Computed values

Compound; Space group; System; Theory; Remark; Result; observed
SnSi5C6; C2; at 20 GPa; GW (G0W0@PBE); -; calculated lowest direct band-gap energy E_dir 2.287 eV; -
layered perovskite SRO214; I4/mmm; -; SevenNet-l3i5 (machine-learned potential); -; V/N 14.1 Å³/atom; volume = 13.60 Å³/atom (diffraction)
AsBr2CsSn2; P-6m2; -; r²SCAN; -; V/N 33.8 Å³/atom; -
Ge2SnTe3; Cm; (100)-plane biaxial strain: -2%; PBE; -; V/N 29.3 Å³/atom; -
HgTe3Zn2; Imm2; -; PBE; -; "theoretical density 6.225 g/cc; ⟨dNN⟩ 2.708 Å; lattice constant a 4.470 Å; b-axis length 13.42 Å; lattice parameter c 6.353 Å; average distance from the Zn site to its 4 nearest neighbors 2.686 Å"; -
Au2LiRb; P4/mmm; -; r²SCAN; -; calculated band gap 0.00 eV; -
MnP-type FeP; Pnma; -; PBEsol; -; net spin moment 0.00 μB/atom; -
Ge2O8PbSi; Cmm2; lattice fixed to that of WGe2SiO8; HSE03; -; calculated lowest direct band-gap energy E_dir 2.727 eV; -
RbC8 (rubidium graphite); P6/mmm; (0001)-plane biaxial strain: -2%; PBEsol; doubtful; energy relative to the unstrained structure 23.39 meV atom⁻¹; -
AlInN2; R-3m; -; GW (G0W0@PBE); -; calculated lowest direct band-gap energy E_dir 3.283 eV; Al0.5In0.5N (alloy, wurtzite, P63mc): optical gap = 2.56 eV (film, sputtered on sapphire, degenerate n-type 10^20-10^21 cm-3, Burstein-Moss shifted)
Co3Cu3Sn2; R-3m; -; PBE; -; "electronic DOS in a window of about ±0.2 eV centered on the Fermi energy 1.008 states/eV per atom; spin polarization near the Fermi level -60.64 %; maximum spin magnetic moment on a single atom 1.627 μB"; -
AsIn6Sb5; P3m1; (0001)-plane biaxial strain: +1%; PET-OMat-S (machine-learned potential); -; V/N 35.9 Å³/atom; -
FeMnNi; Fmm2; [100] axis strained uniaxially by -1%; PBE; -; "electronic DOS in a window of about ±0.4 eV centered on the Fermi energy 1.315 states/eV per atom; maximum spin magnetic moment on a single atom 2.020 μB; energy relative to the unstrained structure 0.530 meV atom⁻¹; uniaxial stress (+ tensile, − compressive) -1.572 GPa"; -
H-lanthanum orthoborate; -; [001] axis strained uniaxially by +1%; HSE06; -; calculated band gap 6.21 eV; -
MgGeO3 (magnesium metagermanate); Cm; -; SevenNet-0 (machine-learned potential); -; "isotropic shear modulus μ (Hill approximation) 45.17 GPa; Young's modulus (Voigt–Reuss–Hill average) 116.7 GPa; Poisson's ratio νH in the Hill approximation 0.292; polycrystalline longitudinal elastic wave velocity vl 5.997 km s⁻¹; polycrystalline transverse sound velocity 3.252 km s⁻¹; elastic-constant Debye temperature TD 481.9 K"; MgGeO3 (ilmenite structure, R-3): longitudinal speed of sound = 7.97 km/s (polycrystal), transverse speed of sound = 4.21 km/s (polycrystal)
Al8Cu4Y; I4/mmm; [110] axis strained uniaxially by +1.5%; PBE; -; "electronic DOS in a window of about ±0.4 eV centered on the Fermi energy 0.283 states/eV per atom; energy relative to the unstrained structure 1.642 meV atom⁻¹; uniaxial stress (+ tensile, − compressive) 2.350 GPa"; -
TiSiO4 (titanium orthosilicate); Cmmm; +3% biaxial strain in (001), no Poisson relaxation; B3LYP; -; calculated lowest direct band-gap energy E_dir 3.004 eV; -
O4TiZr; I41/a; -; LDA; doubtful: it includes the strain energy of another functional's geometry; formation energy -3.63 eV/atom; O4TiZr (alloy, Pbcn): formation enthalpy = -2024 kJ/mol (298 K, oxide-melt solution calorimetry)
S3SeSn2; P3m1; -; HSE06@PBE; -; calculated band gap 1.18 eV; -
AlAsGaSb; P3m1; [1-100] axis strained uniaxially by +1%; PBEsol; -; V/N 25.9 Å³/atom; -
Ba3O9Ti2Zr; Pmm2; pressurized to 5 GPa; PBEsol; -; calculated band gap 2.20 eV; -
CoAl4; I4/mmm; -; PET-OMat-S (machine-learned potential); -; V/N 14.5 Å³/atom; -
HfCoGa5; P4/mmm; +1% biaxial strain in the (001) plane; optB86b-vdW; -; V/N 16.0 Å³/atom; -
body-centered cubic elemental silver; -; -; GFN1-xTB (tight binding); -; "elastic stiffness c11 98.07 GPa; elastic stiffness c12 115.1 GPa; elastic stiffness c44 45.96 GPa"; -